Compound; Symmetry; System; Method; Remark; Result; experiment
CrIrTe; Cmcm, #63; -; rVV10; -; volume 20.8 Å³/atom; -
PdAgZn; I4mm, #107; -; HSE12s; doubtful: it relaxed to a cell whose proportions differ from the given one's by over 8%; calculated band gap 0.00 eV; -
ScPd4AlGa2; P4/mmm, #123; -; MACE-MPA-0 (machine-learned potential); doubtful: it relaxed to a cell whose proportions differ from the given one's by over 8%; bulk modulus 129 GPa; -
MgGa2PbN4; I-42m, #121; -; GGA-PBEsol; -; mean electron effective mass 0.09 m_e; -
ZrMn2Co2Cu; Imm2, #44; -; GGA-PBEsol; not the ground state; calculated band gap 0.00 eV; -
Rb2PdC2; P-3m1, #164; -; GW (G0W0@HSE06); -; calculated smallest direct gap 2.799 eV; smallest direct gap = 2.77 eV (powder, diffuse reflectance)
Cu3In2ScO6; C2/m, #12; -; r²SCAN; doubtful: differences from other cells or methods may come from unequal k-meshes, smearings or other settings; "mean lattice thermal conductivity at 300 K 19.40 W/(m K); mean lattice thermal conductivity at 300 K with a single isotope of each element 19.73 W/(m K)"; -
Ba2TiNbO6; Fm-3m; at 4 GPa; GGA-PBEsol; -; "electron-phonon coupling constant λ 0.171; electrons' mean free path at 300 K 15.92 nm"; -
ordered In0.5Al0.5P0.25Sb0.75; R3m, #160; -; GAM; -; volume 31.6 Å³/atom; -
MgYCu2; P63/mmc, #194; -; GGA-PBEsol; -; "elastic constant C33 128.3 GPa; elastic constant C44 35.96 GPa; Poisson's ratio (Hill average) 0.315; longitudinal speed of sound in a polycrystal 4.700 km/s; transverse speed of sound in a polycrystal 2.440 km/s; elastic Debye temperature 309.8 K"; -
PSe2S3F; P1, #1; -; rVV10; -; "density 2.955 g/cm³; mean distance to the nearest neighbour 2.024 Å; lattice constant a 4.412 Å; lattice constant b 4.743 Å; lattice constant c 8.549 Å; mean distance from the P site to its first shell of neighbours 1.663 Å"; -
SrCuO6I; P312, #149; uniaxial strain ε = -0.75% along [1-100]; AM05; -; "largest spin moment on one atom 0.830 μB; energy relative to the unstrained cell -21.65 meV/atom; uniaxial stress, positive in tension -0.637 GPa"; -
Fr2AgAsCl6; Fm-3m; -; PET-MAD-S 1.6+D3(BJ) (machine-learned potential); -; formation energy -1.50 eV/atom; -
Rb2Au6SiGe; R3m; -; HSE; -; "highest zone-centre vibration of the computed cell 311.4 cm⁻¹; energy of mixing from RbAu3Si and RbAu3Ge in the R3m structure -1.371 meV/atom"; -
Sc2Ru3In; Cmmm, #65; -; WC; -; density of states within about 0.2 eV of the Fermi level 1.010 states/eV per atom; -
hcp Al; -; uniaxial strain ε = -0.8% along [0001]; HSE; -; lowest optical phonon at the zone centre (negative if imaginary) 146.9 cm⁻¹; -
TaS2; R-3m, #166; -; rVV10; without LO-TO splitting; highest zone-center phonon frequency 361 cm-1; TaS2 (2H, P63/mmc): highest zone-centre phonon = 404 cm⁻¹ (single crystal, 300 K, Raman spectroscopy)
TaWMo2S8; P3m1; +0.5% biaxial strain in the (0001) plane; HSE06+D3(BJ); -; "density of states within about 0.4 eV of the Fermi level 0.148 states/eV per atom; energy relative to the unstrained cell 0.861 meV/atom; mean in-plane stress, positive in tension 1.618 GPa"; -
zircon-type ScVO4; -; -; r²SCAN; -; volume 11.7 Å³/atom; volume = 11.72 Å³/atom (diffraction)
half-Heusler TiCoAs; F-43m, #216; -; DFT-LDA; -; mean electron effective mass 0.98 m_e; -
orthorhombic SrZrO3; Pnma, #62; (001) in-plane biaxial strain of -1%; rigid-ion Morse (force field); -; volume 13.9 Å³/atom; unstrained SrZrO3 (Pnma): volume = 13.79 Å³/atom (diffraction)
ZrNb2N; P4/nmm, #129; -; HSE12s; -; volume 15.2 Å³/atom; -
Ba3SnO4; I4/mmm, #139; -; AM05; -; calculated band gap 0.00 eV; -
Mn4Pd3Pt; P4/mmm, #123; -; DFT-LDA; not the ground state; net magnetic moment 2.20 μB/atom; -